According to r2SCAN+SOC, a (110)-oriented surface of La3Ag4Sn2Ge2 in C2/m (slab thickness = 19.4 Å) has a density of states within about 0.2 eV of the Fermi level of 0.419 states/eV per atom.

According to r²SCAN, Cd at the Au position (Cd_Au) in AuAg in P-6m2 (5.56% Cd substitution) has a density of states within about 0.4 eV of the Fermi level of 0.290 states/eV per atom.

According to r²SCAN, a neutral B interstitial defect (B_i) in Ca2Rh3As in R-3m (simulation box of 24 atoms) has a largest shift of a host atom of 0.612 Å.

At the HSEsol level, a (100)-oriented surface of magnesium telluride in P42/mnm (slab thickness = 7.8 Å) shows an electron affinity of 2.96 eV.

At the M06-2X level, Cd2GeAs4 in Pnma shows a calculated widest gap near the Fermi level of 3.001 eV and a calculated gap between filled and empty levels of 3.001 eV.

According to GGA-PBEsol, a (110)-oriented surface of Co4Pt5Cu in P4/mmm (slab thickness = 7.6 Å) has a density of states within about 0.2 eV of the Fermi level of 1.247 states/eV per atom, a spin polarisation near the Fermi level of -57.84 % and a largest spin moment on one atom of 2.054 μB.

At the WC level, FeAsO4 in Pmn21 (remark: not the ground state) shows a largest spin moment on one atom of 3.912 μB. Measurements on FeAsO4 (P21/c) find an ordered moment of 4.01 μB (for Fe, 4.2 K, time-of-flight neutron powder diffraction).

At the DFT-LDA level, Si4CSn3 in Cm (remark: doubtful) shows a density of states within about 0.4 eV of the Fermi level of 0.308 states/eV per atom.